DFT results

| Formula | Space group | lab value | Functional | Result |
|---|---|---|---|---|
| cubic Ir$_4$MgCa | #216 | - | r2SCAN | Ir-site μ$_{spin}$ magnitude (incl. SOC) 0.13 μB; net μ$_{spin}$ (SOC) 0.50 μB per formula unit |
| orthorhombic AlY$_3$Se$_2$ | #71 | - | r2SCAN+rVV10 | interband ε$_2$ at 0.5 eV 16; interband ε$_2$ at 0.75 eV 26; interband ε$_2$ at 1 eV 24; interband ε$_2$ at 1.25 eV 21; interband ε$_2$ at 1.5 eV 14; interband ε$_2$ at 2 eV 11 |
| tetragonal InZn$_2$Au$_5$Ag$_2$ | #127 | - | r2SCAN | PDOS(E$_F$) of silver 4d orbitals per eV per atom of Ag 0.036; PDOS(E$_F$) of gold 5d orbitals per eV per atom of Au 0.072; PDOS(E$_F$) of zinc 3d orbitals per eV per atom of Zn 0.006; PDOS(E$_F$) of indium 5s orbitals per eV per atom of In 0.11; PDOS(E$_F$) of indium 5p orbitals per eV per atom of In 0.45 |
| rhombohedral Zn$_4$KSb$_3$O$_{12}$ | #146 | - | r2SCAN | C$_{11}$ 199 GPa; C$_{12}$ 103 GPa; C$_{13}$ 84.2 GPa; C$_{33}$ 206 GPa; C$_{44}$ 54.3 GPa; C$_{14}$ -2.7 GPa |
| tetragonal ThSrNa$_2$F$_8$ | #119 | - | HSE06 | theoretical smallest direct band-gap energy E$_g$,dir 9.00 eV; theoretical electronic band gap E$_g$ with SOC included 8.98 eV; theoretical minimum direct band gap with spin-orbit coupling 8.98 eV |
| Rb2FeF5 | Pnma | - | r2SCAN+U | E$_{form}$ -2.92 eV atom⁻¹ |
| monoclinic Bi$_2$AuCs | #10 | - | r2SCAN+rVV10 | theoretical electronic band gap E$_g$ with SOC included 0.00 eV |
| orthorhombic WTb$_3$B$_7$ | #63 | - | r2SCAN | K$_0$ 177 GPa |
| Y4ZrAl5 | P4/mmm | - | r2SCAN | bandwidth of hyperbolic dispersion 0.00 eV; mean ε2 over 800–2500 nm (interband only, no Drude term) 26 |
| tetragonal MnTi$_{10}$Sb$_5$ | #97 | - | r2SCAN | K$_0$ 119 GPa |
| monoclinic RhFeCa$_2$O$_6$ | #14 | - | r2SCAN+U | zz component of the Ca electric-field-gradient tensor in its principal axis system -2.55 ×10²¹ V/m²; calcium electric field gradient (EFG) asymmetry parameter 0.07; Ca NQCC (absolute value) 2.52 MHz; max. NQR freq. (Ca) 0.540 MHz; zz component of the Fe electric-field-gradient tensor in its principal axis system 3.09 ×10²¹ V/m²; iron electric field gradient (EFG) asymmetry parameter 0.39 |
| tetragonal BiGaPd$_2$Ti$_2$ | #122 | - | r2SCAN | per-atom electron population of the occupied Ti(3d) states 2.8; band center ε_3d − E$_{VBM}$ of occupied Ti states -1.60 eV; per-atom electron population of the occupied Pd(4d) states 9.2; band center ε_4d − E$_{VBM}$ of occupied Pd states -4.02 eV; per-atom electron population of the occupied Ga(4s) states 1.3; band center ε_4s − E$_{VBM}$ of occupied Ga states -6.28 eV |
| triclinic ZnNi$_8$P$_2$ | #2 | - | r2SCAN | modulus of elasticity in shear 56.3 GPa; modulus of elasticity in tension 154 GPa; Poisson's coefficient ν 0.37; ρ 8.25 g/cc; K 199 GPa; universal elastic anisotropy index 1.0 |
| trigonal Ca$_3$Sb$_2$ | #164 | - | r2SCAN | E$_g$ (r2SCAN, no SOC) 1.10 eV |
| tetragonal Cu$_2$SrAs$_2$ | #129 | Cu2SrAs2 (I4/mmm): band gap 0 eV (metallic, no gap) | r2SCAN | theoretical E$_g$ 0.00 eV |
| CsCl-type HgCa | #221 | - | r2SCAN | real part of the dielectric function at 633 nm -11; imaginary permittivity ε″ at 633 nm 6.4 |
| monoclinic Pu$_2$PaTl$_3$Te$_6$ | #12 | - | r2SCAN+rVV10 | g(E$_F$) 0.76 per eV per atom |
| monoclinic MnLi$_3$TeO$_6$ | #5 | - | r2SCAN+U | Mn-site μ$_{spin}$ magnitude (incl. SOC) 3.33 μB |
| triclinic Pd$_4$Te$_3$Br$_4$ | #2 | - | r2SCAN+rVV10 | per-atom electron population of the occupied Br(4p) states 5.4; band center ε_4p − E$_{VBM}$ of occupied Br states -2.74 eV |
| rhombohedral Bi$_2$Au$_9$Ca | #166 | - | r2SCAN | σ$_{abs}$/V for a small spherical nanoparticle in water at λ = 400–700 nm 15 μm²/μm³; σ$_{abs}$/V for a small spherical nanoparticle in water at λ = 700–1350 nm 5.0 μm²/μm³ |
| tetragonal IrRu$_2$YC | #123 | - | r2SCAN | shortest Ir–C bond length 2.05 angstrom; shortest Ru–C bond length 2.09 angstrom; shortest Y–Ru bond length 2.92 angstrom |
| orthorhombic Rh$_6$MnMo$_5$ | #65 | - | r2SCAN | average atomic basin volume of molybdenum from Bader analysis 13.5 Å^3; average atomic basin volume of manganese from Bader analysis 10.7 Å^3; average atomic basin volume of rhodium from Bader analysis 15.8 Å^3 |
| rhombohedral Al$_2$LiSbO$_6$ | #146 | - | r2SCAN | ΔE$_{hull}$ 71 meV/atom; cohesive energy of the solid 5.35 eV atom⁻¹; ρ 4.86 g/cc; formation energy per atom including spin-orbit coupling -2.515 eV atom⁻¹ |
| monoclinic VInSbO$_6$ | #15 | - | r2SCAN+U | on-site magnetic moment m_V 0.81 μB |
| rhombohedral CoLaH$_6$ | #166 | - | r2SCAN | hole effective mass in the ab plane 9.3 m_e; effective mass of holes in the c direction 10 m_e |
| monoclinic Mn$_2$ZnBaF$_8$ | #10 | - | r2SCAN+U | V/N 14.5 Å3/atom |
| orthorhombic AlBiAg$_2$S$_4$ | #31 | - | r2SCAN+SOC | VB spin splitting 0.00 meV; energy separation of the spin-split conduction bands 91 meV |
| rhombohedral Rb$_3$B$_6$O$_{10}$Cl | #160 | - | r2SCAN | average atomic basin volume of rubidium from Bader analysis 25.3 Å^3; average atomic basin volume of boron from Bader analysis 1.4 Å^3; average atomic basin volume of oxygen from Bader analysis 15.1 Å^3; average atomic basin volume of chlorine from Bader analysis 39.6 Å^3 |
| trigonal PbNaCsCl$_6$ | #149 | - | r2SCAN+rVV10 shifted to the HSE06 gap | refractive index for 589 nm light polarised normal to the c axis 1.76; refractive index n$_c$ at 589 nm 1.75 |
| tetragonal MgKH$_2$F | #123 | - | HSE06 | theoretical E$_g$ 4.26 eV |
| triclinic C$_{26}$H$_{22}$Br$_2$N$_2$O$_2$ | #2 | - | r2SCAN+rVV10 | average Bader charge of C 0.12 e; average Bader charge of H 0.15 e; average Bader charge of O -1.21 e; average Bader charge of N -1.29 e; average Bader charge of Br -0.74 e |
| hexagonal GaCuPdMg$_3$Y$_3$ | #174 | - | r2SCAN | average atomic basin volume of yttrium from Bader analysis 17.8 Å^3; average atomic basin volume of magnesium from Bader analysis 8.8 Å^3; average atomic basin volume of palladium from Bader analysis 38.3 Å^3; average atomic basin volume of copper from Bader analysis 40.5 Å^3; average atomic basin volume of gallium from Bader analysis 38.5 Å^3 |